Computed values

Co2HfSi [P63/mmc] | r²SCAN | atomic volume: 13.4 Å^3/atom
hafnium iron phosphide (Hf2FeP2) [P6_3/mmc] | r²SCAN | atomic volume: 15.6 Å^3/atom
HfTeO5 [P-1] | r2SCAN+D3 | atomic volume: 11.9 Å^3/atom
potassium holmium sulfide (KHoS2) [R-3m] | r2SCAN+rVV10 (remark: 4f moments left out) | total magnetic moment per atom: 0.00 μ_B/atom
NbRhGe [Pnma] | r²SCAN | atomic volume: 15.4 Å^3/atom
copper vanadium oxide (Cu3VO4) [I-42m] | HSE06 | calculated E_g^dir: 2.00 eV [observed: optical gap 1.17 eV (roughly, at an unstated temperature, by diffuse reflectance, on a powder)]
BaMnAsP [Imm2] | r²SCAN | ρ: 5.07 g/cm3 | energy relative to competing phases: 26 meV per atom | cohesive energy: 3.88 eV per atom
MgZnTi2O6 [R3], compare: mixture | PBE | electronic band gap at the PBE level: 3.26 eV
Fe2Ga5Cl9 [I4mm] | r2SCAN+rVV10 | ρ: 3.54 g/cm3 | cohesive energy: 3.20 eV per atom
potassium beryllium fluoride (K2BeF4) [I-4] | HSE06 | calculated E_g^dir: 8.29 eV | ρ: 2.07 g/cm3 | energy relative to competing phases: 107 meV per atom
lanthanum platinum arsenide (La7Pt4As6) [P-3m1] | the learned potential PET-MAD, at its own relaxed structure and not DFT's | equilibrium volume predicted by a machine-learned interatomic potential: 25.75 Å^3/atom | energy of formation from structural optimisation using only a machine-learning force field: -1.525 eV per atom | energy relative to competing phases after MLIP-only relaxation: 52 meV per atom
barium strontium lead oxide (Ba2SrPb2O7) [Cm] | DD-r2SCANH with spin-orbit coupling | calculated E_gap: 1.96 eV